{"formula": "tetragonal La2CuGeAl6", "sg": "P4mm", "xc": "PET-OMat-S (machine-learned potential)", "remark": "without LO-TO splitting", "top optical phonon [cm-1]": 336}
{"formula": "tetragonal HfZr2Ag", "sg": "P4/mmm", "xc": "DFT (r2SCAN)", "phonon-limited resistivity at 300 K [μΩ cm]": 39}
{"formula": "Fe2Ta2TeSe5", "sg": "Pm", "xc": "rev-vdW-DF2", "remark": "not the ground state; doubtful: it includes the strain energy of another functional's geometry", "energy of formation [eV/atom]": -0.5}
{"formula": "orthorhombic MnCoNi4", "sg": "Pmm2", "case": "pressure: 20 GPa", "xc": "vdW-DF2", "density of states within about 0.2 eV of the Fermi level [states/eV per atom]": 1.492, "spin polarisation near the Fermi level [%]": -8.57, "largest spin moment on one atom [μB]": 1.915}
{"formula": "monoclinic Mg3Zn3GeO8", "sg": "C2/m", "xc": "r²SCAN+D3(BJ)", "calculated smallest direct gap [eV]": 2.846}
{"formula": "double perovskite MgLa2GeO6", "case": "+2% [11-20] uniaxial strain", "xc": "HSE12+SOC", "calculated smallest direct gap [eV]": 6.417, "energy relative to the unstrained cell [meV/atom]": 3.563, "uniaxial stress, positive in tension [GPa]": 5.024}
{"formula": "L12 MnNi3", "case": "+2% strain along [110], no Poisson relaxation", "xc": "DFT-PBEsol", "remark": "without LO-TO splitting", "top optical phonon [cm-1]": 291}
{"formula": "tetragonal BeZn3Te4", "sg": "I-42m", "xc": "PBEsol+D3", "calculated smallest direct gap [eV]": 1.670}
{"formula": "rhombohedral GaAlSb2", "sg": "R3m", "xc": "CAM-B3LYP", "calculated band gap [eV]": 3.2}
{"formula": "monoclinic CsBeBrCl2", "sg": "Cc", "case": "-1.2% [100] uniaxial strain", "xc": "PET-OMat-S (machine-learned potential)", "volume [Å³/atom]": 34}
{"formula": "CoNi5", "sg": "P4/mmm", "case": "+1.6% uniaxial strain along [110], other dimensions held", "xc": "HSE03", "remark": "doubtful: the cell isn't fully relaxed", "density of states within about 0.2 eV of the Fermi level [states/eV per atom]": 0.462, "spin polarisation near the Fermi level [%]": -58.38, "largest spin moment on one atom [μB]": 2.180, "energy relative to the unstrained cell [meV/atom]": 4.370, "uniaxial stress, positive in tension [GPa]": -0.469}
{"formula": "tetragonal NaHSeO4", "sg": "I-4", "xc": "DFT-PBEsol", "volume [Å³/atom]": 12, "measured": "NaHSeO4 (P21/c): volume = 13.01 Å³/atom (diffraction)"}
{"formula": "orthorhombic CaAg2SiS4", "sg": "I222", "xc": "AM05", "remark": "doubtful: it includes the strain energy of another functional's geometry", "energy of formation [eV/atom]": -0.8}
{"formula": "orthorhombic Cs2PdSe2", "sg": "Immm", "xc": "PET-OMAD-S (machine-learned potential)", "lowest optical phonon at the zone centre (negative if imaginary) [cm⁻¹]": 47.45, "mean lattice thermal conductivity at 300 K [W/(m K)]": 1.499, "mean lattice thermal conductivity at 300 K with a single isotope of each element [W/(m K)]": 1.507}
{"formula": "tetragonal CaRhAl4Si2", "sg": "P4/mmm", "xc": "PET-OMAD-S (machine-learned potential)", "elastic constant C44 [GPa]": 52.21, "Poisson's ratio (Hill average)": 0.272, "longitudinal speed of sound in a polycrystal [km/s]": 6.436, "transverse speed of sound in a polycrystal [km/s]": 3.601, "elastic Debye temperature [K]": 458.5}
{"formula": "TiAgZn", "sg": "P-6m2", "xc": "hybrid DFT (HSE06)", "elastic constant C13 [GPa]": 59.51, "elastic constant C33 [GPa]": 206.9, "elastic constant C44 [GPa]": 14.97, "Poisson's ratio (Hill average)": 0.344, "longitudinal speed of sound in a polycrystal [km/s]": 4.609, "transverse speed of sound in a polycrystal [km/s]": 2.246}
{"formula": "tetragonal NbVO5", "sg": "P4/nmm", "xc": "hybrid DFT (HSE06)", "energy of formation [eV/atom]": -2.6}
{"formula": "orthorhombic Hf4AuZn", "sg": "Cmmm", "xc": "DFT (r2SCAN)", "density of states within about 0.2 eV of the Fermi level [states/eV per atom]": 0.483}
{"formula": "Sn2Si3Ge3", "sg": "Cm", "xc": "DFT (r2SCAN)", "energy of formation [eV/atom]": 0.1}
{"formula": "3R beta-CuCNS", "sg": "R3m", "case": "-1% uniaxial strain along [11-20]", "xc": "DFT-PBEsol", "remark": "without LO-TO splitting", "top optical phonon [cm-1]": 2162, "measured": "unstrained CuCNS (3-layer polytype, R3m): highest zone-centre phonon = 2173 cm⁻¹ (powder, Raman)"}
{"formula": "hexagonal diamond Si", "sg": "P63/mmc", "case": "-1% uniaxial strain along [0001]", "xc": "HSE12", "volume [Å³/atom]": 20, "measured": "unstrained Si (Fd-3m): volume = 20.02 Å³/atom (diffraction)"}
{"formula": "cubic LiTiRhSi", "sg": "F-43m", "xc": "AM05", "calculated band gap [eV]": 1.0}
{"formula": "rhombohedral Ge5SSe3Te", "sg": "R3m", "xc": "DFT (LDA)", "mean electron mass [m_e]": 0.13}
{"formula": "rhombohedral In2CO", "sg": "R-3m", "xc": "hybrid DFT (HSE06)", "energy of formation [eV/atom]": 0.0}
{"formula": "B2 NiMn", "case": "+3% [111] uniaxial strain", "xc": "MEAM (force field)", "remark": "without LO-TO splitting", "top optical phonon [cm-1]": 316}
{"formula": "MgHfAsP", "sg": "P2/m", "xc": "HISS", "density of states within about 0.4 eV of the Fermi level [states/eV per atom]": 0.075, "highest zone-centre vibration of the computed cell [cm⁻¹]": 316.6, "energy of mixing from MgHfAs2 and MgHfP2 in the R-3m structure [meV/atom]": 10.51}
{"formula": "tetragonal Cs2SnCl4IBr", "sg": "I4mm", "xc": "hybrid DFT (HSE06)", "energy of formation [eV/atom]": -1.5}
{"formula": "orthorhombic Ag2GeSSe2", "sg": "Cmc21", "xc": "PET-OMat-S (machine-learned potential)", "shear modulus (Hill average) [GPa]": 12.75, "Young's modulus (Hill average) [GPa]": 34.91, "Poisson's ratio (Hill average)": 0.369, "longitudinal speed of sound in a polycrystal [km/s]": 3.414, "transverse speed of sound in a polycrystal [km/s]": 1.557, "elastic Debye temperature [K]": 178.3}
{"formula": "trigonal In4NSb3", "sg": "P3m1", "xc": "DFT (r2SCAN)", "density [g/cm³]": 5.803, "mean distance to the nearest neighbour [Å]": 2.585, "lattice constant a [Å]": 4.371, "lattice constant c [Å]": 14.51, "mean distance from the Sb site to its 4 nearest neighbours [Å]": 2.787}
{"formula": "hexagonal LiIO3", "sg": "P63", "case": "(0001)-plane biaxial strain: +0.8%", "xc": "HSE06+BSE", "binding energy of the lowest direct exciton [eV]": 1.185, "energy of the lowest bright exciton [eV]": 4.185, "refractive index at 589 nm with excitons": 2.064, "measured": "unstrained LiIO3 (P63): refractive index = 1.86 (single crystal)"}
{"formula": "rhombohedral Ti3Mg2", "sg": "R-3m", "case": "(0001)-plane biaxial strain: -1.6%", "xc": "DFT (r2SCAN)", "lattice constant a [Å]": 4.667, "lattice constant c [Å]": 14.72, "density [g/cm³]": 3.449, "mean distance to the nearest neighbour [Å]": 2.862, "shortest distance from Ti to its first shell of neighbours [Å]": 2.849, "longest distance from Ti to its first shell of neighbours [Å]": 2.997}
{"formula": "orthorhombic HgCd4Se4Te", "sg": "Imm2", "xc": "DFT-PBEsol", "volume [Å³/atom]": 29}